With r2SCAN, we obtain for TcW4 in #87 a formation energy per atom of 0.03 eV/atom. With r2SCAN, we obtain for Zn3HgSe3S in #160 a formation energy per atom of -0.70 eV/atom. With r2SCAN, we obtain for SrY2Se4 in P2/c a formation energy per atom of -2.26 eV/atom. Calculations on Cr4AlSe8 in #216 with r2SCAN yield a formation energy per atom of -0.84 eV/atom. With r²SCAN+rVV10, we obtain for Au3Ni2LaSb4 in #8 a formation energy per atom of -0.41 eV/atom. Calculations on MnP-type vanadium monoarsenide (no spin) with r2SCAN yield a formation energy per atom of -0.57 eV/atom. Calculations on PtCuS2 in #47 with r²SCAN+rVV10 yield a formation energy per atom of -0.32 eV/atom. With r²SCAN+U, we obtain for cobalt titanium trioxide in #161 a formation energy per atom of -2.49 eV/atom. In experiments on CoTiO3 (R-3), the formation enthalpy is -1208 kJ/mol (298 K, Kubaschewski's thermochemical tables). With r²SCANh, we obtain for ordered In0.25Ga0.75N in #26 a formation energy per atom of -0.50 eV/atom. Calculations on CaSr4Si2 in #62 (no spin) with r2SCAN yield a formation energy per atom of -0.23 eV/atom. Calculations on ZrMgY2Se6 in #13 (no spin) with r²SCAN+rVV10 yield a formation energy per atom of -1.83 eV/atom. With r2SCAN, we obtain for NiGe3 in #4 a formation energy per atom of -0.07 eV/atom.